First-principles data

r2SCAN run on TaFeSb [F-43m, cubic], at the lattice parameters of VFeSb finished: softest optical mode frequency at q = 0 (negative if unstable) = 212.0 1/cm
revPBE run on ordered CdTe0.25Se0.25S0.5 [Cm, monoclinic] finished: softest optical mode frequency at q = 0 (negative if unstable) = 26.60 1/cm
r2SCAN run on α-B [R-3m, rhombohedral] finished: softest optical mode frequency at q = 0 (negative if unstable) = 487.1 1/cm
PBE run on hcp Cd [P63/mmc, hexagonal], (0001) biaxial strain, ε = -1% finished: softest optical mode frequency at q = 0 (negative if unstable) = 29.69 1/cm
PET-OMat-S (machine-learned potential) run on ZrSi2C2Sn [P3m1, trigonal] finished: softest optical mode frequency at q = 0 (negative if unstable) = 41.69 1/cm
PET-OMat-S (machine-learned potential) run on Cd5HgTe6 [P3m1, trigonal] finished: softest optical mode frequency at q = 0 (negative if unstable) = 16.24 1/cm
rigid-ion Morse (force field) run on TiSiO4 [Pmma, orthorhombic] finished: softest optical mode frequency at q = 0 (negative if unstable) = -56.82 1/cm
PBE run on rorisite (CaFCl) [P4/nmm, tetragonal] finished: softest optical mode frequency at q = 0 (negative if unstable) = 123.3 1/cm, relative permittivity εr (electronic contribution, averaged over directions) = 3.018, orientationally averaged refractive index in the long-wavelength limit = 1.737, birefringence Δn (ne − no) = -0.032; vs experiment: refractive index = 1.668 (at 589 nm, in the basal plane)
EAM (force field) run on TaCoNi2Al2 [Amm2, orthorhombic] finished: softest optical mode frequency at q = 0 (negative if unstable) = -83.41 1/cm
SevenNet-0 (machine-learned potential) run on rutile IrO2 finished: softest optical mode frequency at q = 0 (negative if unstable) = 125.1 1/cm
rev-vdW-DF2 run on Hf2Si [R-3m, rhombohedral], at the lattice parameters of Ti2Si finished: softest optical mode frequency at q = 0 (negative if unstable) = 166.8 1/cm
PW91 run on SrCaO2 [R-3m] finished: softest optical mode frequency at q = 0 (negative if unstable) = 131.4 1/cm
PBE run on ordered In0.5Al0.5P [P-4m2, tetragonal], (001) biaxial strain, ε = +1.6% finished: softest optical mode frequency at q = 0 (negative if unstable) = 103.8 1/cm
PET-OMat-S+D3(BJ) (machine-learned potential) run on Lu2Si2O7 [C2/m], on the lattice of Sc2Si2O7 finished: softest optical mode frequency at q = 0 (negative if unstable) = 88.84 1/cm
PET-MAD-S 1.6 (machine-learned potential) run on AgCd2AlS4 [Pmn21, orthorhombic] finished: softest optical mode frequency at q = 0 (negative if unstable) = 35.72 1/cm
SevenNet-l3i5 (machine-learned potential) run on ordered PbHf0.5Ti0.5O3 [P4/mmm, tetragonal] finished: softest optical mode frequency at q = 0 (negative if unstable) = -260.6 1/cm
rigid-ion Morse (force field) run on ZrGeO4 [R-3m, rhombohedral] finished: softest optical mode frequency at q = 0 (negative if unstable) = 18.79 1/cm
WC run on Ti2CSn MAX phase finished: softest optical mode frequency at q = 0 (negative if unstable) = 70.24 1/cm
r²SCAN+rVV10 run on B2AsSb [P3m1, trigonal] finished: softest optical mode frequency at q = 0 (negative if unstable) = 110.6 1/cm
PET-OMat-S (machine-learned potential) run on CoPd3GeSi3 [Pm, monoclinic] finished: softest optical mode frequency at q = 0 (negative if unstable) = 97.22 1/cm
PBE run on BiLuO3 [P3m1, trigonal] finished: softest optical mode frequency at q = 0 (negative if unstable) = 77.76 1/cm, relative permittivity εr (electronic contribution, averaged over directions) = 6.077, orientationally averaged refractive index in the long-wavelength limit = 2.465
LDA run on NaBiTi2O6 [P4mm, tetragonal], +1.5% (001) biaxial strain, out-of-plane dimension fixed finished: softest optical mode frequency at q = 0 (negative if unstable) = 47.91 1/cm, relative permittivity εr (electronic contribution, averaged over directions) = 6.042, orientationally averaged refractive index in the long-wavelength limit = 2.458, birefringence Δn (ne − no) = -0.080; vs experiment: NaBiTi2O6 (alloy, R3c): refractive index = 2.321 (film, transmission fringes)
PBEsol run on MgB2 [P6/mmm], on the lattice of AlB2 finished: softest optical mode frequency at q = 0 (negative if unstable) = 427.9 1/cm
r2SCAN run on TaNb2BiO10 [Amm2, orthorhombic] finished: softest optical mode frequency at q = 0 (negative if unstable) = 41.81 1/cm